Simulation summary

When PbCl<sub>2</sub> in P2<sub>1</sub>/m (+1.5% (100) biaxial strain, out-of-plane dimension fixed) is calculated with SevenNet-l3i5 (machine-learned potential), the strain-induced change in total energy is 2.046 meV/atom and the ⟨σ<sub>∥</sub>⟩ (tension positive) is 0.680 GPa.

We ran optB88-vdW on Ti<sub>5</sub>Nb in P-62m (remark: doubtful: it includes the strain energy of another functional's geometry) and found that its enthalpy of formation is 0.1 eV atom⁻¹.

We ran r2SCAN on MgBe<sub>3</sub>O<sub>4</sub> in Cm and found that its K<sub>0</sub> is 185 GPa.

When Al4NSb3 in I-42m (+4.5% uniaxial strain along [110], other dimensions held) is calculated with r2SCAN+SOC, the strain-induced change in total energy is 18.66 meV/atom and the longitudinal stress in uniaxial tension (+) or compression (−) is 5.535 GPa.

We ran PBEsol on CaMg<sub>3</sub>SnN<sub>4</sub> in Cm and found that its atomic volume is 14 Å³/atom.

We ran rVV10 on Hf<sub>2</sub>TaSe<sub>2</sub>Te<sub>4</sub> in P3m1 and found that its lowest q = 0 optical phonon frequency ν<sub>opt</sub> (minus sign if imaginary) is 18.17 cm^-1.

When AgZn<sub>5</sub> in P-62m is calculated with r2SCAN, the atomic volume is 14 Å³/atom.

When TaTiRu<sub>6</sub> in P4/mmm is calculated with r2SCAN, the enthalpy of formation is -0.2 eV atom⁻¹.

When Zr<sub>2</sub>Ni<sub>2</sub>GeSi in P4mm (cell parameters taken from Nb<sub>2</sub>Ni<sub>2</sub>GeSi) is calculated with r2SCAN-L, the theoretical VBM–CBM gap is 0.0 eV.

We ran PET-OMat-S (machine-learned potential) on Y<sub>2</sub>MoAl<sub>3</sub> in R-3m (remark: without LO-TO splitting) and found that its highest optical phonon frequency at Γ is 351 cm^-1.

When CuAlS<sub>2</sub> in P6<sub>3</sub>/mmc (+2.4% axial strain along [11-20] at fixed cross-section) is calculated with r2SCAN, the theoretical VBM–CBM gap is 1.7 eV. Experiment gives unstrained CuAlS2 (I-42d) a band gap of 3.49 eV (300 K, optical).

When NaCd<sub>2</sub>InSe<sub>4</sub> in I-42m is calculated with r2SCAN+D4, the enthalpy of formation is -0.9 eV atom⁻¹.

When ScInAl<sub>2</sub>N<sub>4</sub> in P-4m2 (pressure: 2.5 GPa) is calculated with PBEsol, the lowest q = 0 optical phonon frequency ν<sub>opt</sub> (minus sign if imaginary) is 116.2 cm^-1.

We ran PET-OMAD-S+D3(BJ) (machine-learned potential) on KYSSe in R3m and found that its elastic tensor component C<sub>44</sub> is 34.36 GPa, its isotropic Poisson ratio (VRH) is 0.234, its isotropic aggregate V<sub>P</sub> is 4.717 km s⁻¹, its aggregate shear-wave velocity V<sub>S</sub> is 2.780 km s⁻¹ and its θ<sub>D</sub> from the mean sound velocity is 312.4 K.

We ran PBEsol on NbWAl in Cmcm and found that its DOS within ~0.2 eV of E<sub>F</sub> is 0.408 states/eV per atom, its polycrystalline shear modulus in the Voigt-Reuss-Hill approximation is 76.60 GPa, its Hill-averaged Young's modulus is 203.8 GPa, its Drude ħω_p (rms average over x, y and z) is 4.556 eV, its ρ × λ (directional average) is 14.62 10⁻¹⁶ Ω m² and its isotropic Poisson ratio (VRH) is 0.330.

When BaMgAg<sub>2</sub>Au in Imm2 is calculated with optB88-vdW, the enthalpy of formation is -0.4 eV atom⁻¹.

When cubic Laves phase TaCr<sub>2</sub> (uniaxial strain ∥ [111]: -2%) is calculated with MN12-SX, the theoretical VBM–CBM gap is 0.0 eV.

When Pb2AsI in R3m is calculated with PBEsol, the DOS within ~0.2 eV of E<sub>F</sub> is 0.065 states/eV per atom.

When In<sub>4</sub>GaP<sub>4</sub>Bi in Imm2 is calculated with GFN1-xTB (tight binding) (remark: without LO-TO splitting), the highest optical phonon frequency at Γ is 337 cm^-1.

We ran PBEsol on CsRbH<sub>4</sub>N<sub>2</sub> in Pm (+1.5% biaxial strain parallel to (001)) and found that its strain-induced change in total energy is 0.387 meV/atom and its ⟨σ<sub>∥</sub>⟩ (tension positive) is 0.220 GPa.

We ran LAK on Ru<sub>2</sub>PtNi in Cmmm (+1.6% biaxial strain parallel to (100)) and found that its atomic volume is 14 Å³/atom.

We ran r2SCAN+D3(BJ) on Ag<sub>2</sub>Ga<sub>2</sub>S<sub>3</sub>Te in P3m1 (pressure: 1 GPa) (remark: without LO-TO splitting) and found that its highest optical phonon frequency at Γ is 267 cm^-1.

We ran r2SCAN on In<sub>3</sub>SbTe<sub>2</sub> in Immm (pressure: 0.5 GPa) and found that its theoretical VBM–CBM gap is 0.0 eV.

We ran r2SCAN on LiMgLaPd2 in I-4m2 and found that its unit-cell edge length a is 4.016 Å, its c-axis lattice parameter is 12.67 Å, its calculated density is 6.224 g/cm^3, its avg. NN distance r<sub>NN</sub> is 2.790 Å, its shortest La nearest-neighbour distance is 3.150 Å and its d<sub>max</sub> from La to its first coordination shell is 3.150 Å.